NaInP (C2/m), neutral Na vacancy, 36-atom cell by vdW-DF3-opt1 -> calculated largest energy gap near the Fermi level 0.480 eV, calculated ε(lowest unoccupied) − ε(highest occupied) 0.000 eV
Al8PAs5Sb2 (Pm), neutral Sb-on-As antisite (site 4 of 5), 48-atom cell by RS-DDH -> calculated largest energy gap near the Fermi level 1.514 eV, calculated ε(lowest unoccupied) − ε(highest occupied) 1.514 eV
Ba1 F12 Rh2 (P1̄), O incorporated on the F sublattice (site 2 of 6), on 1 of 24 sublattice sites by rVV10 -> calculated largest energy gap near the Fermi level 0.976 eV, calculated ε(lowest unoccupied) − ε(highest occupied) 0.000 eV
Ga2 S2 Te1 (I4₁md), Cu incorporated on the Ga sublattice, on 1 of 16 sublattice sites by GW (G₀W₀@r2SCAN) -> calculated largest energy gap near the Fermi level 2.103 eV
cubic GaSb, Ca incorporated on the Ga sublattice, on 1 of 16 sublattice sites by r2SCAN meta-GGA -> calculated largest energy gap near the Fermi level 0.283 eV, calculated ε(lowest unoccupied) − ε(highest occupied) 0.000 eV; vs lab value: undoped GaSb (zinc blende, F-43m): band gap = 0.72 eV (300 K, optical absorption)
Bi1 C2 O3 (C2/m), neutral C monovacancy, supercell of 36 atoms by HSE06+D3(BJ) -> calculated largest energy gap near the Fermi level 3.092 eV, calculated ε(lowest unoccupied) − ε(highest occupied) 3.092 eV
geikielite (MgTiO₃) (R3̄), Ag incorporated on the Mg sublattice, on 1 of 8 sublattice sites by AM05 -> calculated largest energy gap near the Fermi level 2.349 eV, calculated ε(lowest unoccupied) − ε(highest occupied) 0.000 eV; vs lab value: undoped MgTiO3 (R-3): band gap = 3.7 eV (298 K)
As2 Ga7 In1 P6 (Cm) by HSE06 hybrid DFT -> calculated largest energy gap near the Fermi level 1.944 eV, calculated ε(lowest unoccupied) − ε(highest occupied) 1.944 eV